ZnPtSn (F-43m, no. 216) by SCAN+rVV10 → electronic density of states near the Fermi level (within about 0.2 eV) 0.356 states/eV per atom, mean Fermi velocity ⟨vF⟩ 11.45 10⁵ m/s
NbW2S3Te3 (Cm, no. 8), +2.4% biaxial strain in the (100) plane by mBEEF → electronic density of states near the Fermi level (within about 0.2 eV) 0.355 states/eV per atom
AuSbO2 (P63/mmc, no. 194) by WC → electronic density of states near the Fermi level (within about 0.2 eV) 0.095 states/eV per atom
Ba2PdHg3Ga4 (P-4m2, no. 115) by r2SCAN+SOC → electronic density of states near the Fermi level (within about 0.2 eV) 0.419 states/eV per atom
SnAu (Pm-3m, no. 221) by DFT-LDA → electronic density of states near the Fermi level (within about 0.2 eV) 0.419 states/eV per atom, mean Fermi velocity ⟨vF⟩ 12.41 10⁵ m/s, Voigt–Reuss–Hill shear modulus 12.53 GPa, Young's modulus E in the Hill approximation 36.24 GPa, ν_VRH 0.446, longitudinal acoustic velocity (polycrystalline average) 3.186 km s⁻¹ [experiment: SnAu (P63/mmc): Young's modulus 71 GPa (resonance); SnAu (δ, P63/mmc): Poisson's ratio 0.3 (bulk specimen, resonance)]
VWZr2C4 (R-3m) by LDA (VWN) → electronic density of states near the Fermi level (within about 0.2 eV) 0.395 states/eV per atom
Ti3S4SeTe (P3m1, no. 156), at 8 GPa by rev-vdW-DF2 → electronic density of states near the Fermi level (within about 0.2 eV) 0.361 states/eV per atom
Pb2SiC (R3m, no. 160) by AM05 → electronic density of states near the Fermi level (within about 0.2 eV) 0.312 states/eV per atom
Ga2As2Se3Te3 (P2/m), +0.5% uniaxial strain along [010] by DFT (PBEsol) → electronic density of states near the Fermi level (within about 0.2 eV) 0.305 states/eV per atom
IrAgCu2Al4 (P3m1) by rSCAN → electronic density of states near the Fermi level (within about 0.2 eV) 0.221 states/eV per atom
Mn3NbFe2 (P4/mmm) by DFT-LDA (remark: doubtful: it relaxed to a cell whose proportions differ from the given one's by over 8%) → electronic density of states near the Fermi level (within about 0.2 eV) 1.429 states/eV per atom, spin polarization near the Fermi level 36.37 %, maximum site-projected spin moment 1.738 Bohr magnetons
ordered CdS0.2Te0.8 (R-3m, no. 166) by TASK → electronic density of states near the Fermi level (within about 0.2 eV) 0.194 states/eV per atom
IrMn7 (Fm-3m, no. 225) by WC → electronic density of states near the Fermi level (within about 0.2 eV) 1.537 states/eV per atom, maximum site-projected spin moment 0.001 Bohr magnetons
CoSn4 (P4/nbm), +1% biaxial strain in the (001) plane by MS-PBEl (remark: doubtful) → electronic density of states near the Fermi level (within about 0.2 eV) 0.382 states/eV per atom
manganese telluride (F-43m, no. 216), +1.5% biaxial strain in the (111) plane by WC → electronic density of states near the Fermi level (within about 0.2 eV) 0.584 states/eV per atom, mean Fermi velocity ⟨vF⟩ 1.847 10⁵ m/s, spin polarization near the Fermi level -60.41 %, maximum site-projected spin moment 4.325 Bohr magnetons [experiment: unstrained MnTe (NiAs type, P63/mmc): ordered moment 5 μB (for Mn)]
CoCuAl2 (Cmme, no. 67) by r2SCAN meta-GGA → electronic density of states near the Fermi level (within about 0.2 eV) 0.105 states/eV per atom
ordered Hf0.5Zr0.5S0.5Te0.5Se (Pm, no. 6), -1.5% biaxial strain in the (100) plane by rev-vdW-DF2 → electronic density of states near the Fermi level (within about 0.2 eV) 0.177 states/eV per atom, strain energy 4.492 meV/atom, mean in-plane stress σ∥ (positive = tensile) -1.731 GPa
Sc2SbSe (R-3m, no. 166) by DFT (PBEsol) → electronic density of states near the Fermi level (within about 0.2 eV) 0.478 states/eV per atom, mean Fermi velocity ⟨vF⟩ 4.906 10⁵ m/s
BaIrIn2 (Cmcm, no. 63), -0.5% biaxial strain in the (001) plane by r2SCAN meta-GGA → electronic density of states near the Fermi level (within about 0.2 eV) 0.474 states/eV per atom
Hf3Ge2 (P4/mbm, no. 127), at 5 GPa by HSE03 → electronic density of states near the Fermi level (within about 0.2 eV) 0.536 states/eV per atom
Sc4AgNi2Cd (R-3m) by r2SCAN+rVV10 → electronic density of states near the Fermi level (within about 0.2 eV) 0.676 states/eV per atom
Sr2IrPt3In4 (P-4m2, no. 115), at 3 GPa by mBEEF → electronic density of states near the Fermi level (within about 0.2 eV) 0.452 states/eV per atom
TiIr2Ga (Fm-3m, no. 225) by DFT (PBEsol) → electronic density of states near the Fermi level (within about 0.2 eV) 1.307 states/eV per atom, mean Fermi velocity ⟨vF⟩ 1.848 10⁵ m/s
Sc6Sn2C (P-3m1, no. 164) by DFT (PBEsol) (remark: doubtful: the average over energy may be far from the value at the Fermi level itself, and can even change the other way) → electronic density of states near the Fermi level (within about 0.2 eV) 1.255 states/eV per atom
Ta4VWMn2 (P4/mmm, no. 123), +1% biaxial strain in the (001) plane by r2SCAN meta-GGA → electronic density of states near the Fermi level (within about 0.2 eV) 0.667 states/eV per atom, strain energy 4.548 meV/atom, mean in-plane stress σ∥ (positive = tensile) 4.228 GPa
IrCu (I41/amd, no. 141) by r2SCAN meta-GGA → electronic density of states near the Fermi level (within about 0.2 eV) 0.867 states/eV per atom, mean Fermi velocity ⟨vF⟩ 3.125 10⁵ m/s, Voigt–Reuss–Hill shear modulus 91.12 GPa, Young's modulus E in the Hill approximation 244.9 GPa, elastic modulus C11 329.4 GPa, elastic modulus C12 215.2 GPa
Ni7Sn (Fm-3m, no. 225), at 1.5 GPa by SOGGA → electronic density of states near the Fermi level (within about 0.2 eV) 1.401 states/eV per atom, spin polarization near the Fermi level -60.83 %, maximum site-projected spin moment 0.574 Bohr magnetons
Al2Ga2N3As (P3m1, no. 156) by LAK → electronic density of states near the Fermi level (within about 0.2 eV) 0.085 states/eV per atom
FeRhPdMn (I-4m2, no. 119) by r2SCAN-L → electronic density of states near the Fermi level (within about 0.2 eV) 0.619 states/eV per atom, mean Fermi velocity ⟨vF⟩ 3.593 10⁵ m/s, spin polarization near the Fermi level 24.98 %, maximum site-projected spin moment 3.604 Bohr magnetons
Fe5SbAs3 (Imm2, no. 44), +6.75% shear strain between [001] and [100] by HSE06 hybrid DFT → electronic density of states near the Fermi level (within about 0.2 eV) 0.263 states/eV per atom, spin polarization near the Fermi level 5.31 %, maximum site-projected spin moment 2.913 Bohr magnetons
IrCo5 (P-62m) by HSE06 hybrid DFT → electronic density of states near the Fermi level (within about 0.2 eV) 0.346 states/eV per atom, spin polarization near the Fermi level -36.90 %, maximum site-projected spin moment 2.107 Bohr magnetons
InMn2Rh3 (P4/mmm, no. 123) by vdW-DF2 → electronic density of states near the Fermi level (within about 0.2 eV) 0.716 states/eV per atom, spin polarization near the Fermi level 61.85 %, maximum site-projected spin moment 3.671 Bohr magnetons